With rMS-RPBEl, we obtain for a neutral Sn vacancy in Y2AgSn (P4/mmm) (32-atom cell) a DOS near E_F (about ±0.4 eV) of 0.834 states/eV per atom.

Calculations on substitutional nickel on the copper site (Ni_Cu) (site 3 of 3) in triclinic Cu₅Si₂S₇ (P1, no. 1) (sublattice concentration 1/10) with HSE06 hybrid DFT (remark: doubtful) yield a substitution energy E_sub of -1.04 eV.

Calculations on substitutional nickel on the aluminum site (Ni_Al) (site 2 of 2) in tetragonal Al₃Zr₁₂Mg (P4/mmm, no. 123) (sublattice concentration 1/6) with r2SCAN+rVV10 yield a DOS near E_F (about ±0.4 eV) of 0.921 states/eV per atom.

Calculations on orthorhombic ZnAl₂Ir₆Nb₃Ca₃ (F222, no. 22) with MACE-MPA-0 (machine-learned potential) yield a polycrystalline shear wave velocity of 1.859 km/s and a Debye temperature from elastic wave velocities of 231.6 K.

Calculations on a neutral Sc vacancy in Sc2ZrCoCu2Al3 (Amm2) (36-atom cell, from the pure elements) with HSE06 hybrid DFT (remark: doubtful: it includes the strain energy of another functional's geometry) yield a formation energy of 3.57 eV.

With r2SCAN meta-GGA, we obtain for a (10-10) film of La2PdAl6 (about 10 Å thick (on the ordered crystal's own axes), with Ga for the outermost Al) a vacuum work function of 3.05 eV.

With HSE06 hybrid DFT, we obtain for monoclinic HfCu₂Rb₂Te₄ (C2/m, no. 12) a ΔE_f of -0.87 eV/atom.

With r2SCAN+D3(BJ), we obtain for the (100) surface of Ca2AsH (P4/nmm) (6.5 Å film) an ionization energy of 3.30 eV.

With DFT (PBEsol), we obtain for tetragonal NiFe₂Mn (I4/mmm, no. 139) (remark: doubtful) an incompressibility of 196 GPa.

With HISS, we obtain for the (110) surface of AgCl (P42/mnm) (12.5 Å film) (remark: doubtful: the cells may differ in a second way, such as a distortion that only some of them made, so their differences needn't come from the stated change) an ionization energy of 7.75 eV. Experimentally, AgCl (Fm-3m) has an ionisation energy of 7.55 eV (UPS).

Calculations on a neutral selenium-site vacancy (V_Se) (site 2 of 4) in triclinic Zn₇MgS₄Se₄ (P1, no. 1) (32-atom simulation cell, with respect to the elemental phases) with DFT-LDA (remark: doubtful: it includes the strain energy of another functional's geometry) yield a formation energy of 3.64 eV.

With DFT (PBEsol), we obtain for a neutral tantalum-site vacancy (V_Ta) (next to 4 Mo and 4 Ta) in rhombohedral Mo₅Ta₃ (R3m, no. 160) (32-atom simulation cell, Ta-rich chemical potentials) a formation energy of 3.52 eV.

With GAM, we obtain for substitutional antimony on the sulfur site (Sb_S) (site 1 of 3) in orthorhombic HgBa₂S₃ (Pnma, no. 62) (sublattice concentration 1/24) a cell spin magnetic moment of 1.002 μB and a maximum local spin moment of 0.287 μB.

With DFT (PBEsol), we obtain for 3R-AgNiO2 (R-3m) (remark: doubtful: it relaxed to a cell whose proportions differ from the given one's by over 8%) a DOS near E_F (about ±0.4 eV) of 0.547 states/eV per atom, a spin polarization ratio near the Fermi energy of 49.35 % and a maximum local spin moment of 0.567 μB. Measurements on AgNiO2 (2H hexagonal, charge-ordered sqrt3 x sqrt3 cell, P6322) find an ordered moment of 1.522 μB (for Ni, 4 K, neutron powder diffraction).

Calculations on the hexagonal PdBaAs(112̄0) surface (P6̄m2, no. 187) (6.5 Å thick layer) with rev-vdW-DF2 yield a DOS near E_F (about ±0.2 eV) of 1.105 states/eV per atom.

Calculations on the monoclinic MoScO₄F(001) surface (C2/m, no. 12) (14.8 Å thick layer) with PET-OMAD-S (machine-learned potential) yield a γ_surf of 0.35 J/m^2.